Calculated properties

When tetragonal Cu2Ta (I4/mmm) is calculated with BEEF-vdW (remark: without LO-TO splitting), the highest-frequency Γ mode without LO–TO splitting is 212 cm-1.

When rhombohedral TiAl2MgO6 (R3) (-3.6% uniaxial strain along [0001], other dimensions held) is calculated with PBEsol, the min. optical phonon freq. at Γ (imag. as negative) is 258.5 cm-1.

We ran PBEsol on CsAg2Cl3 (Immm) (on the lattice of RbAg2Cl3) and found that its theoretical energy band gap is 1.46 eV.

We ran HSE06 on monoclinic RhMg2 (C2/c) and found that its theoretical energy band gap is 0.00 eV.

We ran MACE-MPA-0+D3(BJ) (machine-learned potential) on orthorhombic Rb4I3BrF4 (Amm2) (+1.5% uniaxial strain along [001]) and found that its volume is 29.3 Å3/atom.

When trigonal In3PAsSb (P3m1) is calculated with optPBE-vdW, the volume is 31.2 Å3/atom.

When beta-beryllium monoxide (+2% uniaxial strain along [110], other dimensions held) is calculated with PET-MAD-S 1.6 (machine-learned potential), the min. optical phonon freq. at Γ (imag. as negative) is 184.1 cm-1.

We ran r²SCAN on TaTiZn4 (Pmmm) (on the lattice of ZrTiZn4) and found that its mean distance to the closest neighbouring atom is 2.607 Å and its mean distance between the tantalum site and the 14 closest atoms is 2.916 Å.

We ran LDA on Pd5Al (P4/mmm) and found that its enthalpy of formation is -0.39 eV per atom.

When InOF (P21/c) is calculated with r²SCAN, the mean high-frequency relative permittivity is 3.515 and the n_avg (long-wavelength limit, mean over directions) is 1.875.

When α-germanium(II) telluride (+1% uniaxial strain along [1-100], other dimensions held) is calculated with HSE06 (remark: without LO-TO splitting), the highest-frequency Γ mode without LO–TO splitting is 155 cm-1. As measured, unstrained GeTe (rhombohedral ferroelectric, R3m) has a highest zone-centre phonon of 127 cm⁻¹ (Raman scattering).

When cubic Al8AuPt3 (Pm-3m) is calculated with EAM (force field) (remark: without LO-TO splitting), the highest-frequency Γ mode without LO–TO splitting is 277 cm-1.